HSE06+D3(BJ) predicts that orthorhombic HgAt<sub>2</sub> in Cmc2<sub>1</sub> has a calculated band-gap energy of 2.01 eV. DFT-r2SCAN predicts that trigonal Cu<sub>3</sub>O in P-31m has a density of states N(E) averaged over approximately E<sub>F</sub> ± 0.2 eV of 0.208 states/eV per atom. mBEEF predicts that trigonal Li<sub>2</sub>SrTe<sub>2</sub> in P-3m1 has an atomic volume of 28.7 Å^3/atom. DFT-PBEsol gives trigonal CaPr<sub>2</sub>S<sub>3</sub> in P-3m1 (lattice fixed to that of CaLu<sub>2</sub>S<sub>3</sub>) a magnetization M of 0.75 μB per atom. DFT-HSE06 predicts that rhombohedral MgSe<sub>2</sub> in R-3m (+3.6% equibiaxial strain in (0001)) has a lowest q = 0 optical phonon frequency ν<sub>opt</sub> (minus sign if imaginary) of 89.91 1/cm. In experiments on TiCu2Al (Fm-3m), the volume is 13.66 Å³/atom (diffraction). HISS predicts that cubic TiCu<sub>2</sub>Al in F-43m has an atomic volume of 13.6 Å^3/atom. DFT-PBEsol predicts that antiperovskite Sr<sub>3</sub>NSb in Pm-3m has an atomic volume of 27.2 Å^3/atom. PET-OMAD-S (machine-learned potential) predicts that orthorhombic CSi<sub>2</sub>Ge<sub>3</sub> in Imm2 (remark: without LO-TO splitting) has a highest Γ-point phonon frequency of 627 1/cm. r²SCAN+D3(BJ) gives rhombohedral K<sub>3</sub>RbBeAs<sub>2</sub> in R3m an ε<sub>s</sub> of 7.6. DFT-r2SCAN predicts that orthorhombic La<sub>2</sub>Sc<sub>3</sub>P<sub>4</sub>As in Imm2 (+0.8% equibiaxial strain in (010)) has an atomic volume of 23.2 Å^3/atom. MACE-MPA-0 (machine-learned potential) predicts that tetragonal In<sub>4</sub>BiSb<sub>3</sub> in I4mm (pressure: 2 GPa) (remark: without LO-TO splitting) has a highest Γ-point phonon frequency of 142 1/cm. DFT (LDA) predicts that trigonal NiCu<sub>3</sub>Ag<sub>2</sub> in P-3m1 (+2% uniaxial deformation along [0001]) has an atomic volume of 12.8 Å^3/atom. DFT-HSE06 predicts that tetragonal NbRh<sub>2</sub>Pd in P4/mmm has an atomic volume of 14.5 Å^3/atom. vdW-DF3-opt1 predicts that ZnTl2SnAs4 in I-42m has an atomic volume of 27.5 Å^3/atom. TASK gives orthorhombic Pb<sub>2</sub>CdS<sub>3</sub> in Cmcm a harmonic mean of the directional hole effective masses of 0.408 m₀. DFT-PBEsol gives trigonal BeCd<sub>2</sub>Zn<sub>3</sub>Te<sub>6</sub> in P3m1 a harmonic mean of the directional hole effective masses of 0.262 m₀, a shear modulus (VRH average) of 20.31 GPa, an E<sub>VRH</sub> of 53.32 GPa, a C<sub>11</sub> of 76.17 GPa and a C<sub>12</sub> of 32.11 GPa. r²SCAN+D3(BJ)-ATM predicts that rhombohedral V<sub>2</sub>W<sub>3</sub> in R-3m has a density of states N(E) averaged over approximately E<sub>F</sub> ± 0.2 eV of 0.528 states/eV per atom. DFT-PBEsol gives tetragonal Rb<sub>2</sub>HgSiSe<sub>4</sub> in I-42m (lattice fixed to that of K<sub>2</sub>HgSiSe<sub>4</sub>) a calculated smallest direct gap of 1.998 eV. r²SCAN+SOC gives Ti4NbMo3C4 in R3m a density of states N(E) averaged over approximately E<sub>F</sub> ± 0.4 eV of 0.751 states/eV per atom. DSH predicts that orthorhombic Zn<sub>5</sub>STe<sub>4</sub> in Imm2 has a calculated smallest direct gap of 2.286 eV. PET-OMAD-S (machine-learned potential) gives trigonal HfTe<sub>2</sub> in P-3m1 an atomic volume of 29.0 Å^3/atom. DFT-HSE06 gives chalcopyrite BeSiN2 in I-42d (+2% biaxial strain in the (110) plane, other dimensions held) a calculated band-gap energy of 4.89 eV. PET-OMat-S (machine-learned potential) predicts that L10 NiPt has an atomic volume of 13.3 Å^3/atom. DFT-PBEsol predicts that Fe6ZnGe in P4/mmm (+0.8% biaxial strain in the (001) plane) has a density of states N(E) averaged over approximately E<sub>F</sub> ± 0.2 eV of 0.542 states/eV per atom, a degree of spin polarisation around E<sub>F</sub> of -1.80 %, a maximum local spin moment of 2.438 μ_B, an elastic strain energy of 0.409 meV/atom and an average in-plane stress (tensile positive) of 0.897 GPa. PET-MAD-S 1.6 (machine-learned potential) gives monoclinic CsRb<sub>2</sub>AuC<sub>4</sub>N<sub>4</sub> in Cc a formation energy from the elements of -0.27 eV/atom. When Ca3SiO (Pnma) is measured, the volume is 20.98 Å³/atom (diffraction). DFT-PBEsol predicts that Ca3SiO in Imma has an atomic volume of 20.3 Å^3/atom. DFT-HSE06 predicts that ZnV2Ga4 in I4/mmm has a formation energy from the elements of -0.10 eV/atom. DFT-PBEsol predicts that BaCdPt2Ga in I-4m2 (remark: doubtful: it relaxed to a cell whose proportions differ from the given one's by over 8%) has a density of states N(E) averaged over approximately E<sub>F</sub> ± 0.2 eV of 0.477 states/eV per atom, a shear modulus (VRH average) of 19.93 GPa, an E<sub>VRH</sub> of 55.64 GPa, a C<sub>11</sub> of 107.0 GPa, a C<sub>12</sub> of 67.00 GPa and a C<sub>13</sub> of 85.76 GPa. DFT-r2SCAN predicts that orthorhombic SrSn<sub>4</sub>Se<sub>5</sub> in Immm (-2% uniaxial deformation along [010]) has an elastic strain energy of 4.828 meV/atom and a σ (uniaxial, tension positive) of -2.853 GPa. HSEsol gives rhombohedral Sn<sub>2</sub>Cd<sub>2</sub>SSe<sub>3</sub> in R3m (lattice fixed to that of Sn<sub>2</sub>Ge<sub>2</sub>SSe<sub>3</sub>) (remark: doubtful: the gap is so narrow that the bands may be crossed or inverted) a calculated band-gap energy of 0.11 eV. When CdAs2 (I4122) is measured, the band gap is 1.0 eV (approximate value, crystalline). DFT-HSE06 gives tetragonal CdAs<sub>2</sub> in I4<sub>1</sub>22 a calculated band-gap energy of 0.93 eV. HISS+SOC gives cubic In<sub>3</sub>Li in Pm-3m (lattice fixed to that of In<sub>3</sub>Ga) (remark: doubtful: differences from other cells or methods may come from unequal k-meshes, smearings or other settings) a density of states N(E) averaged over approximately E<sub>F</sub> ± 0.2 eV of 0.440 states/eV per atom and an average Fermi velocity of 10.55 10⁵ m/s.